First-principles data

As measured, In2Te3 (F-43m) has a volume of 35.18 Å³/atom (diffraction). With HSE06+D3(BJ), we obtain for Bi2Te3-type indium(III) telluride an atomic volume of 28.9 A^3/atom.

With HISS, we obtain for Ag1 Eu1 Sn3 (I4mm, no. 107) a calculated band gap of 0.00 eV.

Measurements on unstrained SiO2 (phase not stated) find a band gap of 9.0 eV (300 K). Calculations on coesite (silica) (ε_biax = +0.5% in the (010) plane) with vdW-DF3-opt1 yield a calculated band gap of 5.57 eV.

Calculations on P2 Zn1 Zr6 (P-62m, no. 189) with rMS-RPBEl yield a calculated band gap of 0.00 eV.

With PBEsol+D3(BJ), we obtain for ordered Mg0.5Zn0.5S (R3m, no. 160) (ε_biax = -4.5% in the (0001) plane) an atomic volume of 19.5 A^3/atom.

With PBEsol, we obtain for ordered K0.5Rb0.5BiS2 (C2, no. 5) an atomic volume of 30.5 A^3/atom.

Calculations on AuInS2 (Pmn21) with PBEsol yield an atomic volume of 24.5 A^3/atom.

Calculations on Si5 Sn1 (Imm2, no. 44) with PET-OMAD-S (machine-learned potential) yield a bulk modulus B_0 of 76 GPa.

With MACE-MPA-0 (machine-learned potential), we obtain for Ir2PdPtO8 (Immm) an atomic volume of 11.2 A^3/atom.

Calculations on In1 Ni2 (Fd-3m, no. 227) (with the lattice vectors of Cu2In) with r²SCAN+rVV10 yield a total magnetic moment per atom of 0.20 μ_B/atom.

With HSEsol+SOC, we obtain for Au3 Mo1 (P63/mmc, no. 194) (with the lattice vectors of MoIr3) an electronic DOS in a window of about ±0.2 eV centered on the Fermi energy of 0.545 states/eV per atom.

With HSE06, we obtain for WPd3 (I4/mmm) (at 5 GPa) an atomic volume of 14.4 A^3/atom.

Calculations on As1 In5 N2 Sb2 (R3m, no. 160) with v2-sregTM yield an electronic DOS in a window of about ±0.2 eV centered on the Fermi energy of 0.183 states/eV per atom.

Calculations on Ag1 Al1 S1 Te1 (I212121, no. 24) with GW (G0W0 from HSE06) yield a calculated band gap of 2.25 eV.

With SevenNet-0 (machine-learned potential), we obtain for ordered Mg0.25Hg0.5Zn0.25Se (R3m, no. 160) (+2.4% [0001] uniaxial strain) an atomic volume of 28.3 A^3/atom.

Calculations on Al1 Cu2 Ta1 (Fm-3m, no. 225) with optB88-vdW yield a heat of formation of 0.00 eV per atom.

With DD-r²SCANH, we obtain for Rb2Mg3SiAs4 (C222) a calculated band gap of 2.11 eV.

Experiment gives unstrained Al2S3 (wurtzite) a band gap of 4.1 eV (298 K). Calculations on Al2S3 (Pbcn) (on the lattice of Ga2S3) with evGW0@r²SCAN yield a calculated band gap of 3.95 eV.

Calculations on O6 Pb1 Ra1 Se1 (P312, no. 149) with r²SCAN+rVV10 (remark: doubtful) yield a directionally averaged hole effective mass (harmonic mean) of 6.203 m0.

With Stillinger-Weber (force field), we obtain for Hg5 Se7 Zn2 (I-4m2, no. 119) a Hill shear modulus of 20.45 GPa, an aggregate Young's modulus Y (VRH) of 54.62 GPa, an elastic tensor component C11 of 89.28 GPa, an elastic tensor component C12 of 34.94 GPa, an elastic tensor component C13 of 43.42 GPa and an elastic tensor component C33 of 75.64 GPa.

With r2SCAN, we obtain for B2 Cd1 Ge1 O6 (R-3, no. 148) a lowest zone-center optical phonon frequency (negative if imaginary) of 142.1 cm-1, an average lattice thermal conductivity at room temperature of 11.15 W/(m·K), a κ_L perpendicular to c at room temperature of 12.86 W/(m·K), a lattice thermal conductivity in the c direction at room temperature of 7.730 W/(m·K) and an isotropic average of the lattice thermal conductivity tensor at room temperature in the absence of isotopic disorder of 11.52 W/(m·K).

Calculations on Ba2 Bi1 Nb1 O6 (R-3, no. 148) (ε_biax = +1% in the (0001) plane) with PET-OMat-S (machine-learned potential) yield an energy difference ΔE with respect to the unstrained lattice of 2.143 meV per atom and an average of the two in-plane principal stresses (tension taken as positive) of 2.100 GPa.

With vdW-DF2, we obtain for ordered Mg0.5Zn0.5Y (P4/mmm, no. 123) an atomic volume of 26.0 A^3/atom.

In experiments on In0.5Al0.5N (alloy, wurtzite, P63mc), the optical gap is 2.56 eV (film, sputtered on sapphire, degenerate n-type 10^20-10^21 cm-3, Burstein-Moss shifted). With r2SCAN, we obtain for ordered In0.5Al0.5N (R-3m, no. 166) (ε_biax = +0.8% in the (11-20) plane) a calculated minimum direct band gap of 2.735 eV.

Calculations on tetragonal platinum(II) sulfide (uniaxially strained by -1.5% along [100], zero transverse strain) with rev-vdW-DF2 yield an energy difference ΔE with respect to the unstrained lattice of 2.612 meV per atom and a uniaxial stress (+ tensile, − compressive) of -3.038 GPa.

With r2SCAN, we obtain for Pb4Cd2S3Se3 (C2/m) (+0.75% uniaxial strain along [010]) an energy difference ΔE with respect to the unstrained lattice of 0.311 meV per atom and a uniaxial stress (+ tensile, − compressive) of 0.513 GPa.

With r²SCAN+D4, we obtain for Be1 Cu1 Ga1 Se3 (Cm, no. 8) a calculated band gap of 1.02 eV.

With HSE06, we obtain for Mo1 O6 Y3 (R-3, no. 148) (remark: doubtful) a highest spin moment of any atom of 2.500 μB.

Calculations on Ag2 Pd1 Ti1 (Pmmn, no. 59) with MACE-MPA-0 (machine-learned potential) yield a lowest zone-center optical phonon frequency (negative if imaginary) of 63.81 cm-1.

With PBEsol, we obtain for Cu3 Hf3 In2 Mg3 Zn1 (Imm2, no. 44) an average distance between In and its 8 nearest neighbours of 2.878 Å.

Calculations on Au3 La1 Lu1 Sc1 (I4/mmm, no. 139) with vdW-DF-C09 yield a calculated band gap of 0.00 eV.

Calculations on ScGe (scandium monogermanide) (Cmcm, no. 63) with r2SCAN (remark: without LO-TO splitting) yield a highest-frequency Γ mode without LO–TO splitting of 264 cm-1.